When ScAlN2 (space group No. 8) is calculated with AM05 (remark: doubtful: it includes the strain energy of another functional's geometry), the energy difference ΔE with respect to the P3m1 ordered configuration is -24.15 meV/atom.

When Al4PAs3 (space group Pmm2) is calculated with PBEsol+D3(BJ), the calculated energy band gap is 1.14 eV.

Experiment gives Ta (Im-3m) at ambient pressure a volume of 18.01 Å³/atom (diffraction). When body-centered cubic tantalum metal (at a pressure of 1.5 GPa) is calculated with PET-OMat-S (machine-learned potential), the volume is 18.1 Å³ per atom.

When H2Sb2TiO6 (space group No. 164) (constrained to the H2Sb2ZrO6 lattice) is calculated with GGA-PBE, the mh* (harmonic average over directions) is 2.198 m0.

We ran r2SCAN+D3(BJ) on ReSTe (space group No. 160) and found that its E_f is -0.09 eV atom⁻¹.

We ran r2SCAN+rVV10 on zirconium silicon telluride (ZrSiTe) (space group No. 129) (under biaxial strain of +0.5% in the (100) plane) and found that its frequency of the lowest Γ-point optical mode (negative values denote imaginary frequencies) is 71.08 cm-1.

We ran DFT-LDA on WMoGeSi3 (space group Amm2) (-0.75% uniaxial strain along [010]) (remark: doubtful) and found that its density of states within about 0.2 eV of the Fermi energy is 0.119 states/eV per atom.

When Zr3NbC4 (space group No. 166) (under biaxial strain of +1% in the (0001) plane) is calculated with SevenNet-0 (machine-learned potential), the elastic strain energy is 3.269 meV/atom and the mean in-plane stress σ∥ (positive = tensile) is 4.115 GPa.

We ran rVV10 on cubic palladium diselenide and found that its density of states within about 0.4 eV of the Fermi energy is 0.580 states/eV per atom.

Experimentally, GaTe0.5Se0.5 (alloy, monoclinic, C2/m) has a band gap of 1.8 eV (nanostructure, photoluminescence). We ran PBEsol+D3 on Ga2TeSe (space group No. 187) (at a pressure of 2 GPa) (remark: doubtful: the gap is so narrow that the bands may be crossed or inverted) and found that its calculated minimum direct band gap is 0.117 eV.

We ran rev-vdW-DF2 on HfPtS4 (space group P2/m) (-3.6% biaxial strain in the (100) plane) and found that its calculated energy band gap is 0.46 eV.

We ran GGA-PBEsol on Au2Cu (space group No. 194) and found that its a is 4.433 Å, its c-axis length is 5.401 Å, its density is 16.52 g cm⁻³ and its mean nearest-neighbour (NN) spacing is 2.607 Å.